AlVTe₂O₈ in P2₁/c; optB86b-vdW; lattice constant a 7.866 Å; lattice constant b 4.832 Å; lattice constant c 17.606 Å; cell angle β 113.22 degrees [measured: a = 7.935 Å (298 K, X-ray diffraction, on the paper's own axes)]
demicheleite-(I) (BiSI) in Pnma; SCAN; energy of formation -0.36 eV per atom [measured: formation enthalpy = -116.3 kJ/mol (powder, 298 K, decomposition pressure measurements)]
AlB2-type ZrB₂ in P6/mmm; PBE+D3; isotropic shear modulus 246 GPa; isotropic Young's modulus 556 GPa; isotropic Poisson's ratio 0.131; elastic constant C11 591 GPa; elastic constant C12 55.0 GPa; elastic constant C13 129 GPa [measured: shear modulus = 225 GPa (298 K, common value for TiB2, ZrB2 and HfB2), Young's modulus = 450 GPa (ceramic), Poisson's ratio = 0.11 (polycrystal), C11 = 568 GPa (hexagonal), C12 = 56.9 GPa (single crystal, 300 K), C13 = 120.5 GPa (single crystal, 300 K)]
Re2C in P63/mmc; vdW-DF-cx; volume 11.5 Å³ per atom
molybdenum fluoride MoF₅ in C2/m; SCAN; spin moment of Mo 0.47 μB
perovskite LaInO₃; DFT-r2SCAN; cohesive energy 5.77 eV per atom
vacancy-ordered double perovskite Rb2TeBr6 in Fm-3m; vdW-DF2; volume 37.7 Å³ per atom
ErPdBi in F-43m; OFR2; volume 23.8 Å³ per atom
BaV₂O₅(SeO₃) in Pnma; HSE06+D3; lattice constant a 13.845 Å; lattice constant b 5.324 Å; lattice constant c 8.918 Å [measured: a = 13.929, b = 5.379, c = 8.985 Å (296 K, diffraction, on the paper's own axes)]
barium thorium selenide Ba₃ThSe₇ in Imm2, cell and ions relaxed in r2SCAN+rVV10; DFT-HSE06; theoretical least direct gap 1.78 eV
alpha-BeH₂; PBE+D3; isotropic shear modulus 29.2 GPa; isotropic Young's modulus 65.6 GPa; isotropic Poisson's ratio 0.124; elastic constant C11 59.1 GPa; elastic constant C12 2.4 GPa; elastic constant C13 3.0 GPa
Heusler Ni2MnSn in Fm-3m; DFT-PBEsol; energy of formation -0.14 eV per atom [measured: formation enthalpy = -118.8 kJ/mol, or -0.3078 eV/atom (298 K, direct reaction calorimetry)]
tetragonal BaWO₄; r²SCAN+rVV10; lattice constant a 5.613 Å; lattice constant c 12.580 Å [measured: a = 5.64, c = 12.689 Å (tetragonal)]
Ba₂ZnSi₂O₇ in C2/c; r²SCAN0; energy of formation -3.06 eV per atom
LiLuF4 in I41/a; DFT-HSE06; theoretical band gap 9.97 eV [measured: band gap = 10.4 eV (scheelite, single crystal)]
vacancy-ordered double perovskite Rb2SnBr6 in Fm-3m; r²SCAN+rVV10; energy of formation -1.40 eV per atom